Simulation summary

BaCa2ZnS4 in Cmcm by r²SCAN => E(VB) − E(VB−1) 0.00 eV
fluckite CaMn(HAsO4)2·2H2O by r2SCAN+U+rVV10 => nearest-neighbour bond length d(H–O) 0.97 Å, nearest-neighbour bond length d(As–O) 1.67 Å, nearest-neighbour bond length d(Mn–O) 2.16 Å, nearest-neighbour bond length d(Ca–O) 2.32 Å
Ta1 W2 in No. 69 by r²SCAN => CIELAB lightness L* 79, CIE 1976 a* coordinate 2, b* 3, metric chroma C*ab 4
Ca2Ag4Al5 in Fmmm by r²SCAN => volume per atom 20.3 Å^3/atom
La6PtAu5 in Immm by r²SCAN => nearest-neighbour bond length d(La–Pt) 3.16 Å, nearest-neighbour bond length d(La–Au) 3.17 Å
Gd2 Ir3 La1 Mg3 in No. 38 by r²SCAN => E_f -0.66 eV per atom
F8 Li2 Na1 Si1 in No. 10 by r²SCAN => net spin moment 0.08 μB per atom
Bi1 P2 S6 Tl1 in No. 4 by HSE => theoretical E_gap 2.65 eV [experiment: optical gap = 1.81 eV (at 298 K, by diffuse reflectance)]
LaHfGe in I4/mmm by r²SCAN => La magnetic moment 0.30 μ_B, Hf magnetic moment 0.46 μ_B, Ge magnetic moment -0.04 μ_B
ZrNbCo in Fddd by r²SCAN => hyperbolic window width 0.00 eV, mean imaginary part of the interband dielectric function from 800 to 2500 nm 66
Ga2 Pd7 Pt2 in No. 44 by r²SCAN => mean imaginary part of the interband dielectric function from 800 to 2500 nm 58
Mg1 Ni9 Zr2 in No. 123 by r²SCAN => nearest-neighbour bond length d(Mg–Ni) 2.54 Å, minimum Ni–Ni interatomic distance 2.54 Å, nearest-neighbour bond length d(Zr–Ni) 2.60 Å
Ba2ThUS6 in P21/c by r2SCAN+rVV10 => absolute difference between majority- and minority-spin VBM energies 1.40 eV, energy separation between the spin-up and spin-down conduction band minima 0.75 eV
Ca3 Ga1 in No. 11 by r²SCAN => E_f -0.25 eV per atom
C14H12O8SZn in No. 13 by r2SCAN+rVV10 => E(VB) − E(VB−1) 0.00 eV
Cu1 Ge6 Ho2 in No. 38 by r²SCAN => nearest-neighbour bond length d(Cu–Ge) 2.30 Å, minimum Ge–Ge interatomic distance 2.46 Å, nearest-neighbour bond length d(Ho–Ge) 2.97 Å
Br4 H1 Ru1 in No. 15 by r2SCAN+rVV10 => Ru 4d electron count per atom (filled states) 6.8, Ru 4d-band center vs. VBM (occupied states) -2.14 eV, H 1s electron count per atom (filled states) 0.6, H 1s-band center vs. VBM (occupied states) -6.27 eV, Br 4p electron count per atom (filled states) 5.2, Br 4p-band center vs. VBM (occupied states) -3.05 eV
FrTl3Cl4 in Cmmm by r2SCAN+rVV10 => E_above_hull 60 meV per atom, density ρ 5.80 g/cc, spin-orbit-corrected formation energy per atom -1.351 eV per atom
Ge2 Sn1 Zr5 in No. 140 by r²SCAN => N(EF) 0.88 per eV per atom
Pt3 Rh2 Sn1 in No. 70 by r²SCAN => net spin moment 0.29 μB per atom
B2 Cr1 Mo2 in No. 127 by r²SCAN => 4d-projected local density of states at the Fermi level per eV per molybdenum atom 0.52, 3d-projected local density of states at the Fermi level per eV per chromium atom 1.00, 2p-projected local density of states at the Fermi level per eV per boron atom 0.055
Ga2 In1 Mg9 in No. 123 by r²SCAN => plasma frequency 7.34 eV, rms electron group velocity at EF 10.7 ×10⁵ m/s, figure of merit ρ0λ 10.2 ×10⁻¹⁶ Ω m², minimum plasma frequency 7.15 eV, maximum Drude plasma frequency 7.44 eV, resistivity scaling figure of merit ρλ for the best axis 9.93 ×10⁻¹⁶ Ω m²
Mg1 Pd1 Pt1 Sc1 in No. 99 by r²SCAN => volume per atom 16.8 Å^3/atom
V2W3Mo2 in C2/m by r²SCAN => V 3d electron count per atom (filled states) 3.9, DOS-weighted average of E − EF over occupied V 3d states -1.67 eV, W 5d electron count per atom (filled states) 4.9, DOS-weighted average of E − EF over occupied W 5d states -2.80 eV, Mo 4d electron count per atom (filled states) 5.3, DOS-weighted average of E − EF over occupied Mo 4d states -2.51 eV
P1 Ti1 in No. 194 by r²SCAN (remark: metallic, and in good metals electrons carry most of the heat) => electron thermal conductivity ke at 300 K (WF law) 27 W m-1 K-1, B/G 1.48, longitudinal elastic wave velocity (vl) 8.09 km/s, sound velocity vT (shear mode) 4.82 km/s, Debye velocity 5.34 km/s, ΘD 638 K, minimum lattice thermal conductivity 1.6 W m-1 K-1
As2 Mn2 Ra1 in No. 139 by r2SCAN+rVV10 shifted to the HSE06 gap => RI at 589 nm (polarization ⊥ c) 3.72, nc(589 nm) 4.00
Ca14LaMg in P4/mmm by r²SCAN => N(EF) 0.88 per eV per atom
NbW2Ir3 in P4/mmm by r²SCAN => absorption cross section per particle volume (C_abs/V) for a small sphere immersed in water, 400 to 700 nm 8.7 μm²/μm³, absorption cross section per particle volume (C_abs/V) for a small sphere immersed in water, 700 to 1350 nm 5.3 μm²/μm³
LaPd3Al2 in P6/mmm by r²SCAN => mean Bader charge on lanthanum atoms 1.56 e, mean Bader charge on palladium atoms -1.55 e, mean Bader charge on aluminum atoms 1.55 e
Ag2 Se2 Sr1 in No. 164 by r2SCAN+rVV10 => electron effective mass 0.15 m_e
Bi17W3O33 in P1 by HSE => largest sphere-integrated W moment magnitude 0.33 μ_B
Ag2 Na2 Pu1 Te4 in No. 12 by r2SCAN+rVV10 => plasma frequency 1.68 eV, rms electron group velocity at EF 3.20 ×10⁵ m/s, figure of merit ρ0λ 61.3 ×10⁻¹⁶ Ω m², minimum plasma frequency 0.22 eV, maximum Drude plasma frequency 2.85 eV, resistivity scaling figure of merit ρλ for the best axis 21.7 ×10⁻¹⁶ Ω m²